First-principles data

3C-silicon carbide; EDIP (force field); energy per atom referenced to the P3m1 structure 0.00 meV atom⁻¹
Cd2Zn2S3Se in R3m, +1.5% uniaxial strain along [0001]; r²SCAN+D3(BJ); direction-averaged hole mass mh (harmonic mean) 0.425 m_0
Pb2CGe in P-4m2, No. 115; PET-OMat-S (machine-learned potential); VRH shear modulus G 17.71 GPa; aggregate Young's modulus Y (VRH) 47.85 GPa; elastic constant C11 71.01 GPa; elastic constant C12 46.69 GPa; elastic constant C13 45.38 GPa; elastic constant C33 65.37 GPa
SnSi2Ge3 in Imm2, No. 44, -3% strain along the [010] axis, no transverse cell relaxation; GLLB-SC; calculated E_gap 0.4 eV
CaCdMo2O8 in I-4, +0.5% biaxial strain in the (100) plane; PBEsol; length of lattice vector c 11.24 Å; mass density 5.221 g/cm3; avg. NN distance rNN 1.878 Å; d_min(Cd–first shell) 2.397 Å; maximum distance from Cd to its first-shell neighbors 2.427 Å; out-of-plane strain normal to (100) -0.477 %
ordered ZnSe0.5Te0.5 in P2, No. 3; Stillinger-Weber (force field) (remark: doubtful: it relaxed to a cell whose proportions differ from the given one's by over 8%); average volume per atom 24 Å^3/atom
sodium bismuthate (NaBiO3) in C2/m, No. 12; PBEsol (remark: doubtful); orientationally averaged electronic relative permittivity εr,∞ 4.248; n∞ (orientational average) 2.061
hafnium disulfide (HfS2), 2D form, strained +0.75% along both in-plane axes; PBEsol; calculated minimum direct energy gap 1.980 eV
ordered Si0.5Ge0.5 in Pmna, No. 53; LDA; calculated E_gap 0.3 eV [lab value: Si0.5Ge0.5 (alloy, amorphous): optical gap = 1.45 eV (film, hydrogenated a-Si,Ge:H, about 50 at.% Ge, glow discharge, Tauc plot)]
Cs2Tl2Br3F3 in R3m, No. 160; LDA; unit cell dimension a 7.311 Å; length of lattice vector c 17.49 Å; mass density 5.976 g/cm3; avg. NN distance rNN 2.581 Å
clinopyroxene magnesium metagermanate; HSE06@PBE; calculated minimum direct energy gap 4.306 eV [lab value: MgGeO3 (Pbca): optical gap = 5.68 eV (polycrystal, 295 K, diffuse reflectance)]
BAl5As6 in Pmm2, No. 25; SevenNet-0 (machine-learned potential); average volume per atom 22 Å^3/atom
Pt7Si4 in Imm2, No. 44; PBEsol; formation energy -0.6 eV/atom
In2GaAlP4 in Cm, No. 8, -1% equibiaxial strain in (001); HSEsol; calculated minimum direct energy gap 1.996 eV
rock-salt hafnium nitride; PBE; mass density 13.63 g/cm3; avg. NN distance rNN 2.272 Å; unit cell dimension a 4.544 Å; mean Hf-site bond distance (CN = 6) 2.272 Å [lab value: density = 14 g/cm³, a = 4.54 Å (rock-salt)]
STO (SrTiO3) in Amm2, No. 38; PBEsol+U (remark: doubtful); average volume per atom 12 Å^3/atom [lab value: SrTiO3 (Pm-3m): volume = 11.91 Å³/atom (diffraction)]
ScBiTi2O6 in R3, No. 146; HSE06; magnetic moment 0.2 μB per atom
HfSSe in C2/m, No. 12, shear strain of +2.25% between the [010] and [001] directions; PBE+D3(BJ); direction-averaged hole mass mh (harmonic mean) 0.257 m_0; strain energy 1.943 meV atom⁻¹; τ_shear 1.201 GPa
cupric oxide (CuO) in P42/mmc, No. 131; PBEsol; average volume per atom 11 Å^3/atom [lab value: CuO (C2/c): volume = 10.11 Å³/atom (diffraction)]
SnFe2F6 in P42/mnm, No. 136; r2SCAN; magnetic moment 0.0 μB per atom
PbPtHfO4 in I4mm, on the lattice of PbPdHfO4; SCAN; calculated E_gap 0.8 eV
InAlAsBi in P3m1, No. 156; optB88-vdW; formation energy -0.1 eV/atom
PdNiGeSi in P4mm, No. 99, -1.6% equibiaxial strain in (100); PET-OMat-S (machine-learned potential); strain energy 2.396 meV atom⁻¹; direction-averaged in-plane stress σip (positive for tension) -1.857 GPa
VSeTe in P-3m1; rev-vdW-DF2; average volume per atom 23 Å^3/atom
Ta4NBr in P4mm, No. 99; LDA (remark: doubtful: it includes the strain energy of another functional's geometry); formation energy -0.5 eV/atom
disilicon dinitride oxide (Si2N2O) in Cmc21, No. 36, -3.6% (010) biaxial strain, out-of-plane dimension fixed; PBEsol; lowest zone-centre optic mode frequency (negative when imaginary) 203.6 cm^-1
Ti2CSn MAX phase, -0.8% equibiaxial strain in (0001); PET-MAD-S 1.6 (machine-learned potential) (remark: without LO-TO splitting); highest phonon wavenumber at q = 0 (without LO–TO splitting) 576 cm^-1
SnHf3O8 in P3m1, +0.8% biaxial strain in the (0001) plane; SevenNet-0 (machine-learned potential); average volume per atom 30 Å^3/atom
monoclinic Nb6C5; PBE; mass density 7.615 g/cm3; avg. NN distance rNN 2.147 Å; unit cell dimension a 5.495 Å; b-axis lattice constant 9.495 Å; length of lattice vector c 5.481 Å; β angle of the conventional unit cell 109.7 ° [lab value: a = 5.447, b = 9.435, c = 5.447 Å (diffraction, on the paper's own axes)]
YRe2SiC in Cmcm, No. 63; r2SCAN; average volume per atom 16 Å^3/atom
Nb2S5 in I4/mmm, No. 139; GFN1-xTB (tight binding); DOS(EF) 0.738 states/eV per atom; VRH shear modulus G 12.49 GPa; aggregate Young's modulus Y (VRH) 34.75 GPa; Hill-averaged Poisson ratio 0.391; longitudinal sound velocity vl (polycrystalline) 5.257 km s⁻¹; vt (polycrystal) 2.226 km s⁻¹
SnSi6C3 in Cm, No. 8; r2SCAN; d_min(C–first shell) 1.693 Å; maximum distance from C to its first-shell neighbors 1.933 Å